compound; symmetry; system; method; computed energy gap [eV]; measured
PtPd₂Te₆(101̄0) surface; R3̄; 8.1-Å-thick slab; HSE06; 0.00; -
VAl₅(101̄0) surface; P6₃22; 8.4-Å-thick slab; r2SCAN+D3(BJ); 0.00; -
platinum monoboride(101̄0) surface; P3̄m1; 10.6-Å-thick slab; r²SCAN; 0.00; -
BiSbSe2Te; R3m; -; HSE06@PBE; 0.96; BiSbSe2Te (alloy, R-3m): band gap = 0.16 eV (300 K, onset of infrared transmittance)
Ca₃Y(101) surface; P4/nmm; 11.1-Å-thick slab; r²SCAN; 0.00; -
V₂Sn₂S₅Se₃; Cm; two-dimensional structure, 2 ML; HSE06+D3(BJ); 0.00; -
Pd₄AuSn(110) surface; C2/m; 14.2-Å-thick slab; PBEsol; 0.00; -
La2PtSi2; C2/m; (010) surface, 4.3 Å film; TM; 0.00; -